MgPbO2 (P4mm), nanosheet, 1 layer / LDA (remark: doubtful) / electron affinity 1.50 eV
PdNiSeTe (P3m1) / PET-OMat-S (machine-learned potential) / bulk modulus 101 GPa
MoO3-II (P21/m), N substituting for O (site 2 of 3), 1 in 24 / r2SCAN+rVV10 / calculated widest gap near the Fermi level 1.463 eV / calculated gap between filled and empty levels 1.463 eV; vs lab value: undoped MoO3 (Pnma): band gap = 2.9 eV (direct)
Sr2TiNbO6 (I4/m) / PBE (remark: doubtful: it includes the strain energy of another functional's geometry) / formation energy -3.03 eV per atom
FePt2Hg (P4/mmm), neutral V_Hg, 32-atom cell, from the pure elements / r2SCAN (remark: doubtful: it includes the strain energy of another functional's geometry) / formation energy 0.05 eV
SnGeCSi9 (Cm) / PBE / density of states within about 0.4 eV of the Fermi level 0.121 states/eV per atom
Pd2TeSe3 (P21) / rev-vdW-DF2 / mean spacing of the layers 3.183 Å
wurtzite MgS, (10-10) surface plane, 3.5 Å film / r2SCAN / electron affinity 2.37 eV
wurtzite AlP (P63mc), (10-10) surface, 10.0 Å film / r2SCAN+D4 / calculated band gap 2.17 eV; vs lab value: bulk AlP (F-43m): band gap = 2.5 eV
InGe2NbO8 (I-4m2) / SevenNet-l3i5+D3(BJ) (machine-learned potential) / elastic constant C44 56.56 GPa / highest zone-centre vibration of the computed cell 869.2 cm⁻¹ / Poisson's ratio (Hill average) 0.339 / longitudinal speed of sound in a polycrystal 7.063 km/s / transverse speed of sound in a polycrystal 3.486 km/s / elastic Debye temperature 512.9 K
Ta2O5 (Pbam) / PBE / calculated band gap 3.00 eV; vs lab value: Ta2O5 (Amm2): band gap = 4.0 eV (powder, diffuse reflectance)
TiO2(B) / SevenNet-l3i5 (machine-learned potential) / volume 12.2 Å³ per atom; vs lab value: TiO2 (P42/mnm): volume = 10.39 Å³/atom (300 K, diffraction)